Calculated properties

## beta-Ga₂O₃ in C2/m
r2SCAN results
modulus of rigidity (G): 80 GPa
elastic modulus (E): 208 GPa
measured: shear modulus = 79.9 GPa (single crystal, resonant ultrasound spectroscopy), Young's modulus = 261 GPa (β, single crystal, nanomechanical resonators)

## MnTiO₃-I, transition: Néel
HSE06 fit to orders results
MFA antiferromagnetic ordering temperature T_N by total-energy mapping with the HSE06 hybrid functional: 132 K
HSE06 Weiss constant from a fit to ordered spin states: -166 K
spin-wave bandwidth (HSE06, total-energy mapping): 13 meV
magnon speed from a fit to HSE06 energies of magnetic configurations: 4.3 km s⁻¹
measured: Curie-Weiss temperature = -210 K (I, magnetic susceptibility), highest magnon energy = 10.7 meV (at 2 K, by inelastic neutron scattering)